Calculated properties

When titanium replacing lithium in LiNbO3-type TaLiO3 is calculated with DFT-r2SCAN, the d_min(Ti–O), q = +3 is 1.91 Å, the Δr(Ti) from the lattice site, q = +3 is 0.11 Å, the d_min(Ti–O), q = +2 is 2.01 Å, the Δr(Ti) from the lattice site, q = +2 is 0.19 Å, the d_min(Ti–O), q = 0 is 2.07 Å and the Δr(Ti) from the lattice site, q = 0 is 0.34 Å. When an antiparallel bilayer of PtSe2 in AbC CbA stacking (at -2% biaxial strain, sites lettered from the bottom, anions in capitals) is calculated with r2SCAN+rVV10 (remark: not checked against measurements), the energy difference relative to the AbC AcB stacking configuration is 93.90 meV per unit cell and the d_int (distance between the layers' facing atomic planes) is 3.861 Å. We ran RPBE//rev-vdW-DF2 on the reaction N2H4* → 2 NH2* on Ru(0001) precovered with 1.3 (EtCp) per nm² (1.59 nm² cell) (remark: any barrier to entering the layer is left out) and found that its transition-state energy referenced to the vapour-phase reactant is -0.06 eV. When an oxygen monovacancy adjacent to germanium replacing aluminum in α-Al2O3 (R-3c) (charge -1, atom: O with 3 Al at 1.78 to 1.89 Å and 1 Ge at 2.14 Å, 2.1 Å from the defect) is calculated with PBEsol ΔSCF on r2SCAN geometries (remark: such values missed their lab check), the ΔEB(O 1s) relative to the perfect crystal is -1.42 eV. When Cd3Sc (P63/mmc) is calculated with DFT-r2SCAN, the cell parameter a is 6.338 Å and the unit-cell edge length c is 4.852 Å. When it is measured, a = 6.33, c = 4.853 Å (diffraction). We ran scalar-relativistic r2SCAN on the N–Ni pair (neutral atoms, isolated) (lowest electronic state found) and found that its energy difference ΔE between the second-lowest and lowest electronic configurations found at a separation of 0.5 Å is 0.93 eV, its energy difference ΔE between the second-lowest and lowest electronic configurations found at a separation of 1 Å is 0.95 eV, its energy difference ΔE between the second-lowest and lowest electronic configurations found at a separation of 1.1 Å is 0.79 eV, its energy difference ΔE between the second-lowest and lowest electronic configurations found at a separation of 1.2 Å is 0.64 eV, its energy difference ΔE between the second-lowest and lowest electronic configurations found at a separation of 1.3 Å is 0.52 eV and its energy difference ΔE between the second-lowest and lowest electronic configurations found at a separation of 1.4 Å is 0.43 eV. We ran r2SCAN+rVV10 on the reaction O-H* + Hf(NEtMe)4 → O-Hf(NEtMe)3* + HNEtMe (Hf(NEtMe)4 = tetrakis(ethylmethylamido)hafnium) at a full inhibitor layer of (dimethylamino)trimethylsilane (bound by SiMe3(NMe2) + H* → SiC3H9* + C2H7N; 2.5 per nm²), less one molecule per cell, on amorphous HfO2 with 6.7 OH per 100 Å² of surface (1.19 nm² cell) (remark: not checked against measurements; one patch of a glass that a learned potential made; the top may be a constrained point on the way into the layer) and found that its TS energy relative to separated reactants is -0.68 eV and its transition-state energy difference between the inhibited and uninhibited surfaces (inhibited − uninhibited, each at its best site) is 1.48 eV. We ran DLPNO-CCSD(T)/CBS//B3LYP-D4 plus ωB97M-V/SMD solvation on the aqueous reaction H8N4Si2 (SMILES N[Si]1(N)N[SiH2]N1) + H2O → Si(OH)(NH2)2(NHSiH2NH2) (undissociated molecules at 1 mol/L in pure water, no explicit solvent) (remark: checked against only a few measurements) and found that its free energy of reaction ΔGr (T = 25 °C) is -86.2 kJ mol⁻¹.